Calculated properties

revTPSS predicts that RuAsSe (P21/c) has a calculated band gap of 0.6 eV.
HSE12s+SOC predicts that a film, in (100) orientation, of Pd4Au5 (thickness ≈ 8 Å, indexed as {110} in the underlying cubic cell, Zn substituted for the outermost Au) has a calculated band gap of 0.0 eV.
HSE06+D3(BJ) predicts that Sb2Te2Se (#8) has a calculated band gap of 0.3 eV. In the lab, Sb2Te2Se (R-3m) shows a band gap of 0.34 eV (296 K, optical transmission).
DFT-r2SCAN predicts that HfNbTa6C4 (Cm) has a calculated band gap of 0.0 eV.